First-principles data

Formula, Symmetry, System, Functional, Remark, Result, experiment
Sn3Hf3N8, Imm2, -, PBEsol, -, calculated band gap 1.12 eV, -
Fe2Ge2O7, C2/m, -, r²SCAN, -, largest spin moment on one atom 4.130 μB, -
LaCrO3, Pnma, magnetic moments reversed on every other (110) plane, PBE+U, -, largest spin moment on one atom 2.727 μB, "LaCrO3 (Pnma): ordered moment 2.49 μB (powder, for Cr, neutron diffraction)"
cubic ZrO2, -, -, PBEsol, -, lattice constant a 5.067 Å; density 6.291 g/cm³; mean distance to the nearest neighbour 2.194 Å; shortest distance from Zr to its first shell of neighbours 2.194 Å; longest distance from Zr to its first shell of neighbours 2.194 Å, "a = 5.08 Å (fluorite), density 5.89 g/cm³ (cubic, single crystal, synthetic gem cubic zirconia)"
Bi2RuFeO6, Pmm2, -, PET-OMat-S (machine-learned potential), doubtful: it relaxed to a cell whose proportions differ from the given one's by over 8%, lowest optical phonon at the zone centre (negative if imaginary) -88.15 cm⁻¹, -
PbCdSeTe, R3m, -1.6% [0001] uniaxial strain, r²SCAN, -, "energy relative to the unstrained cell 1.083 meV/atom; uniaxial stress, positive in tension -0.751 GPa", -
YGa2N3, P3m1, -, LDA, -, formation energy -1.01 eV per atom, -
CoNiSi4, P4/mmm, biaxially strained by +1% in the (001) plane, PET-MAD-S 1.6 (machine-learned potential), without LO-TO splitting, highest zone-center phonon 420 cm⁻¹, -
Ta2WReS8, Pmm2, biaxially strained by +1% in the (010) plane, PBE+D3(BJ), -, lattice constant a 3.238 Å; lattice constant b 11.98 Å; lattice constant c 5.616 Å; density 7.533 g/cm³; mean distance to the nearest neighbour 2.418 Å; shortest distance from Ta to its first shell of neighbours 2.444 Å, -
PtCoSi2, Pmn2_1, -, PBEsol, -, density 9.774 g/cm³; mean distance to the nearest neighbour 2.320 Å; lattice constant a 3.421 Å; lattice constant b 5.245 Å; lattice constant c 5.875 Å; mean distance from the Co site to its 10 nearest neighbours 2.555 Å, -
zinc-blende SiC, -, "+2.4% [001] uniaxial strain, lateral dimensions fixed", WC, -, electron effective mass 0.29 electron masses, "unstrained SiC (zincblende, F-43m): electron mass 0.31 m_e"
SrLaCuO4, Cmmm, "biaxially strained by -2.4% in the (001) plane, cell otherwise fixed", PBEsol, -, calculated band gap 0.00 eV, -
Ge7Si3, R3m, under an applied pressure of 2 GPa, PBEsol, -, hole mass (harmonic mean over directions) 0.087 m_e, -
AlBN2, Pmm2, under an applied pressure of 2 GPa, r²SCAN+D3(BJ), -, longest distance from N to its first shell of neighbours 1.738 Å; change in volume -5.304 %, -
Cu2TiO4, Fd-3m, under an applied pressure of 10 GPa, PBEsol, -, calculated band gap 0.00 eV, -
Ga2AlP2As, P3m1, -, SCAN, -, calculated smallest direct gap 1.874 eV, -
Al4AsSb3, I-42m, biaxially strained by -1.2% in the (001) plane, PBEsol, -, lattice constant a 5.975 Å; lattice constant c 12.22 Å; density 4.173 g/cm³; mean distance to the nearest neighbour 2.544 Å; shortest distance from Al to its first shell of neighbours 2.479 Å; longest distance from Al to its first shell of neighbours 2.668 Å, -
Pt2IrNiSi4, Pm, -, MACE-MPA-0 (machine-learned potential), -, lowest optical phonon at the zone centre (negative if imaginary) 60.03 cm⁻¹, -
AlInGa2S6, R3, biaxially strained by -1.2% in the (0001) plane, TPSS, -, calculated smallest direct gap 1.412 eV, -
Tl2SiF6, Fm-3m, -, rev-vdW-DF2, -, hole mass (harmonic mean over directions) 1.133 m_e, -
In2Ga2AlP5, Cm, biaxially strained by -2% in the (010) plane, GFN1-xTB (tight binding), -, volume 22.8 Å³ per atom, -
WHfSe4, P-6m2, -, LDA, -, density of states within about 0.2 eV of the Fermi level 0.180 states/eV per atom, -
WReO6, Pmma, -, r²SCAN, -, formation energy -2.02 eV per atom, -
cubic perovskite PbSnO3, Pm-3m, -, MACE-MPA-0 (machine-learned potential), -, shear modulus (Hill average) 76.28 GPa; Young's modulus (Hill average) 195.4 GPa; elastic constant C11 258.2 GPa; elastic constant C12 93.35 GPa; elastic constant C44 72.43 GPa; Poisson's ratio (Hill average) 0.281, -
H4CoO2Cl2, Immm, -, r²SCAN, -, calculated band gap 1.68 eV, -
HfCrN, Cmmm, -, PBE, -, formation energy -0.81 eV per atom, -
CrFe2P, I-4, -, PBE, -, lattice constant a 9.007 Å; lattice constant c 4.387 Å, -
Ta5Al2C3, R-3m, "biaxially strained by +2% in the (0001) plane, cell otherwise fixed", MACE-MPA-0 (machine-learned potential), -, "energy relative to the unstrained cell 18.21 meV/atom; mean in-plane stress, positive in tension 10.07 GPa", -
Cu2NCl, P3m1, -, PET-OMat-S (machine-learned potential), -, formation energy 0.20 eV per atom, -
LaRhGe3, I4mm, biaxially strained by +1.5% in the (110) plane, MACE-MPA-0 (machine-learned potential), -, volume 20.6 Å³ per atom, -
L11 NiCu, -, -, revPBE, -, volume 11.6 Å³ per atom, -
ScInN2, R-3m, -, PBE, -, shear modulus (Hill average) 100.6 GPa; Young's modulus (Hill average) 254.2 GPa; elastic constant C11 355.9 GPa; elastic constant C12 103.2 GPa; elastic constant C13 88.84 GPa, -